Within DFT (r2SCAN), Cr4AlGeC2 (P-6m2) is found to have a largest site-resolved magnetic moment of 1.89 Bohr magnetons and a Fermi-level spin polarization magnitude of 39 %.

Within DFT-PBE, alpha-MnSe is found to have a largest site-resolved magnetic moment of 4.16 Bohr magnetons, a saturation magnetic polarisation Js of 0.00 T and a ferromagnetic stabilization energy relative to the lowest competing magnetic order of -125 meV per magnetic atom.

MnSiN2 (I-42d, No. 122) was studied in DFT (r2SCAN), where its largest site-resolved magnetic moment equals 3.79 Bohr magnetons, its saturation magnetic polarisation Js equals 0.00 T and its ferromagnetic stabilization energy relative to the lowest competing magnetic order equals -351 meV per magnetic atom.

Within DFT-PBE, RhCrLa2O6 (I4/m, No. 87) is found to have a largest site-resolved magnetic moment of 2.24 Bohr magnetons, a saturation magnetic polarisation Js of 0.29 T, a Fermi-level spin polarization magnitude of 100 % and a ferromagnetic stabilization energy relative to the lowest competing magnetic order of 0.0 meV per magnetic atom.

Within DFT (r2SCAN), OsNpUB6 (Pbam, No. 55) is found to have a largest site-resolved magnetic moment of 2.43 Bohr magnetons, a saturation magnetic polarisation Js of 0.00 T, a Fermi-level spin polarization magnitude of 0.0 % and a ferromagnetic stabilization energy relative to the lowest competing magnetic order of -102 meV per magnetic atom.

NiCoMn2Te4 (P1) was studied in DFT (r2SCAN) (remark: the magnetic order is undecided), where its largest site-resolved magnetic moment equals 4.29 Bohr magnetons and its saturation magnetic polarisation Js equals 0.26 T.

Within r²SCAN+rVV10, TiCl3 (Immm) is found to have a largest site-resolved magnetic moment of 0.79 Bohr magnetons, a saturation magnetic polarisation Js of 0.13 T, a Fermi-level spin polarization magnitude of 100 % and a ferromagnetic stabilization energy relative to the lowest competing magnetic order of 1 meV per magnetic atom.

Ba2CuO2(OH)2 (P21/m) was studied in DFT (r2SCAN), where its largest site-resolved magnetic moment equals 0.56 Bohr magnetons, its saturation magnetic polarisation Js equals 0.00 T and its ferromagnetic stabilization energy relative to the lowest competing magnetic order equals -5 meV per magnetic atom.

Within r²SCAN+U, CrLiGe2O6 (C2/c, No. 15) (remark: the magnetic order is undecided) is found to have a largest site-resolved magnetic moment of 2.39 Bohr magnetons, a saturation magnetic polarisation Js of 0.31 T and a ferromagnetic stabilization energy relative to the lowest competing magnetic order of 0.0 meV per magnetic atom. Measurements on CrLiGe2O6 (P21/c) find an ordered moment of 2.33 μB (for Cr).

Within r²SCANh, CuF3 (R-3c, No. 167) is found to have a largest site-resolved magnetic moment of 1.25 Bohr magnetons, a saturation magnetic polarisation Js of 0.00 T and a ferromagnetic stabilization energy relative to the lowest competing magnetic order of -129 meV per magnetic atom.

Fe3BaO6 (C2/m, No. 12) was studied in DFT (r2SCAN) (remark: the magnetic order is undecided), where its largest site-resolved magnetic moment equals 3.81 Bohr magnetons, its saturation magnetic polarisation Js equals 0.32 T and its ferromagnetic stabilization energy relative to the lowest competing magnetic order equals -58 meV per magnetic atom.

Within DFT (r2SCAN), Ni7Se6 (P-62m, No. 189) is found to have a largest site-resolved magnetic moment of 1.05 Bohr magnetons, a saturation magnetic polarisation Js of 0.00 T, a Fermi-level spin polarization magnitude of 0.0 % and a ferromagnetic stabilization energy relative to the lowest competing magnetic order of -124 meV per magnetic atom.

Within DFT (r2SCAN), TiNbCo2 (Fm-3m) is found to have a largest site-resolved magnetic moment of 1.54 Bohr magnetons, a saturation magnetic polarisation Js of 0.61 T, a Fermi-level spin polarization magnitude of 75 % and a ferromagnetic stabilization energy relative to the lowest competing magnetic order of 12.4 meV per magnetic atom.

Within r²SCAN+rVV10, VCs3F6 (I4/m, No. 87) is found to have a largest site-resolved magnetic moment of 1.52 Bohr magnetons, a saturation magnetic polarisation Js of 0.11 T and a ferromagnetic stabilization energy relative to the lowest competing magnetic order of 0.0 meV per magnetic atom.

Within DFT (r2SCAN), Mn2ZrC2 (P-3m1, No. 164) is found to have a largest site-resolved magnetic moment of 1.83 Bohr magnetons, a saturation magnetic polarisation Js of 0.00 T, a Fermi-level spin polarization magnitude of 0.0 % and a ferromagnetic stabilization energy relative to the lowest competing magnetic order of -35 meV per magnetic atom.

Fe2Li3O5 (P-1, No. 2) was studied in r²SCAN+U, where its largest site-resolved magnetic moment equals 3.92 Bohr magnetons, its saturation magnetic polarisation Js equals 0.00 T and its ferromagnetic stabilization energy relative to the lowest competing magnetic order equals -54 meV per magnetic atom.